Computed values

We ran MACE-MPA-0 (machine-learned potential) on trigonal Te in P3221 (remark: doubtful: it relaxed to a cell whose proportions differ from the given one's by over 8%) and found that its B0 is 42 GPa. When it is measured, the bulk modulus is 23 GPa (measurement temperature between 1 and 300 K).
We ran r²SCAN+D3(BJ)-ATM+SOC on InTe in Fm-3m and found that its B0 is 48 GPa. In experiments on it, the bulk modulus is 69.7 GPa (6-coordinate).
We ran DFT (PBEsol) on Sn₃PbSeS₃ in Imma and found that its B0 is 60 GPa.
When 3C-GeC is calculated with r2SCAN meta-GGA, the B0 is 190 GPa.
When simple cubic Sb is calculated with DFT (PBEsol), the B0 is 65 GPa. Measurements on Sb (rhombohedral, R-3m) find a bulk modulus of 38.2 GPa.
We ran MACE-MPA-0 (machine-learned potential) on Ti₂Mo₄Co₇ in R3m and found that its B0 is 202 GPa.
We ran DFT-LDA on WMoS₂Se₂ in P6̄m2 and found that its B0 is 59 GPa.
We ran MEAM (force field) on CoCu in Pmm2 and found that its B0 is 168 GPa.
We ran DFT (PBEsol) on Ba₄As₂O in I4/mmm (with the lattice vectors of Ba₄Sb₂O) and found that its B0 is 28 GPa.
When NaCl-type SnS is calculated with r2SCAN meta-GGA, the B0 is 61 GPa. When SnS (Pnma) is measured, the bulk modulus is 36.6 GPa (synchrotron powder XRD under pressure).
When PtIrSi in F4̄3m is calculated with DFT (PBEsol), the B0 is 260 GPa.
When TiNbNi₂Si₄ in P2/m is calculated with MACE-MPA-0 (machine-learned potential), the B0 is 167 GPa.
When Pt₃PdGeSi₃ in Pm is calculated with PET-OMat-S (machine-learned potential), the B0 is 156 GPa.
We ran PET-MAD-S 1.6 (machine-learned potential) on TaVP₂ in Pmm2 and found that its B0 is 173 GPa.
When TaNb₂CN₂ in P6̄m2 is calculated with MACE-MPA-0 (machine-learned potential), the B0 is 327 GPa.
We ran DFT (PBEsol) on AlGa₂Sb₃ in Imm2 (pressurized to 8 GPa) and found that its B0 is 87 GPa.